## LaYRh6Al4 (space group P6/mmm)
PET-OMat-S (machine-learned potential) results
Hill shear modulus: 70.53 GPa
Young's modulus (Voigt–Reuss–Hill average): 180.5 GPa
elastic modulus C11: 226.4 GPa
elastic modulus C12: 68.30 GPa
elastic modulus C13: 100.9 GPa
elastic modulus C33: 238.7 GPa

## Mo3WS5Se3 (space group P3m1), -1.6% biaxial strain in the (0001) plane
GFN1-xTB (tight binding) results
remark: doubtful: it relaxed to a cell whose proportions differ from the given one's by over 8%
strain energy: 5.641 meV per atom
average of the two in-plane principal stresses (tension taken as positive): -3.150 GPa

## rhombohedral Cd2AsBr (space group R3m), with the lattice vectors of Cd2AsI
PBE+D3(BJ) results
lowest q = 0 optical phonon frequency ν_opt (minus sign if imaginary): 31.47 cm-1

## orthorhombic Hg2ZnTe3 (space group Imm2), -0.75% uniaxial strain parallel to [100]
MACE-MPA-0 (machine-learned potential) results
mean atomic volume: 34.4 Å³/atom

## monoclinic Pb3As2O8 (space group C2)
PET-OMAD-S (machine-learned potential) results
mean atomic volume: 15.3 Å³/atom
measured: Pb3As2O8 (P21/c): volume = 15.04 Å³/atom (diffraction)

## orthorhombic GeSi2 (space group Imma), 3 GPa
GFN1-xTB (tight binding) results
remark: doubtful: the gap is so narrow that the bands may be inverted
average electron effective mass: 0.37 m_e

## orthorhombic KTiOTe (space group Pmm2), biaxial ε_∥ = +2%, (010) plane
DFT-PBE results
length of lattice vector a: 3.684 Å
b lattice parameter: 4.727 Å
unit-cell edge length c: 6.454 Å
volumetric mass density: 3.407 g/cm³
mean NN distance: 2.357 Å
shortest Ti–neighbor distance in the first coordination shell: 1.956 Å

## cubic CdVO3 (space group Pm-3m), 12 GPa
DFT-PBE results
N(E) within ~0.2 eV of E_F: 0.345 states/eV per atom

## γ′-TiCo3, 8 GPa
DFT-PBE results
remark: doubtful
largest local magnetic moment (spin contribution): 0.000 μ_B

## cubic CaSO4 (space group F-43m), 1 GPa
PBEsol0 results
theoretical lowest direct bandgap: 7.564 eV

## hexagonal ordered GaSe0.5S0.5 (space group P-6m2)
rev-vdW-DF2 results
theoretical lowest direct bandgap: 0.958 eV

## tetragonal ordered Zr0.5Ti0.5O2 (space group P-4m2), 2 GPa
DFT-PBE results
length of lattice vector a: 3.504 Å
unit-cell edge length c: 5.238 Å
volumetric mass density: 5.243 g/cm³
mean NN distance: 1.988 Å
shortest Ti–neighbor distance in the first coordination shell: 1.959 Å
maximum first-shell Ti–neighbour separation r_max: 1.959 Å
measured: Zr0.5Ti0.5O2 (orthorhombic, Pbcn) at ambient pressure: density = 5.06 g/cm³

## ZrSnS2Se2, sheet
DFT-HSE06 results
remark: doubtful: the step to a band edge, which was taken from another method's bands, may not hold here
theoretical bandgap: 0.17 eV

## monoclinic HfTaSe2Te2 (space group Cm)
PBE+D3(BJ) results
length of lattice vector a: 26.28 Å
b lattice parameter: 3.618 Å
unit-cell edge length c: 6.422 Å
volumetric mass density: 8.662 g/cm³
mean NN distance: 2.684 Å
conventional unit cell angle β: 104.0 degrees

## C14 Laves phase TiFe2 (space group P6_3/mmc), biaxial ε_∥ = -2%, (11-20) plane
DFT-PBEsol results
net magnetic moment μ: 0.36 μ_B/atom

## cubic Mg2Ge, with the lattice vectors of Mg2Si
DFT (LDA) results
remark: doubtful: the gap is so narrow that the bands may be crossed or inverted
theoretical lowest direct bandgap: 1.268 eV
measured: unstrained Mg2Ge (Fm-3m): smallest direct gap = 1.64 eV